crystal & space group & system & theory & remark & volume per atom [Å³/atom] & measured \\
\hline
ordered MoGe0.5Si1.5 & Amm2 & -0.8% uniaxial strain along [100] & DFT (PBEsol) & - & 13.6 & - \\
Co7MgO8 & P3m1 & - & rigid-ion Morse (force field) & not the ground state & 12.0 & - \\
orthorhombic HNaO & - & -0.5% uniaxial strain along [100] & DFT (PBE) & - & 11.3 & unstrained HNaO (P21/m): volume 10.98 Å³/atom (diffraction) \\
ordered Mg0.5Zn0.5O & Cm & +0.5% biaxial strain in the (010) plane & SevenNet-0 (machine-learned potential) & - & 12.4 & - \\